First-principles data

| Crystal | Space group | Case | Functional | Average volume per atom [Å^3/atom] | experiment |
|---|---|---|---|---|---|
| trigonal Ga₃AlP₃Sb | P3m1 | -1.5% biaxial strain in the (10-10) plane | PET-OMAD-S+D3(BJ) (machine-learned potential) | 21.1 | - |
| tetragonal ordered SnS₀.₅Te₀.₅ | P4/nmm | at 3 GPa | GGA-PBEsol | 26.1 | - |
| tetragonal ordered Hf₀.₂Ti₀.₈N | I4/m | +2% uniaxial strain along [001] | MACE-MPA-0 (machine-learned potential) | 10.2 | - |
| InN | F-43m | - | TPSS | 16.0 | InN (P63mc): volume = 15.39 Å³/atom (diffraction) |